HSE06+D3(BJ) run on 1T-TaSe2 finished: volume = 20.2 Å³/atom; vs expt.: TaSe2 (P63/mmc): volume = 21.67 Å³/atom (diffraction)
vdW-DF run on Ca2MgNSb (P4/mmm) finished: volume = 21.8 Å³/atom
MS-PBEl run on trigonal VTa4NbC6 (P-3m1, #164) finished: volume = 10.8 Å³/atom
PET-OMat-S (machine-learned potential) run on cubic Mo6CuAg (Pm-3, #200) finished: volume = 15.5 Å³/atom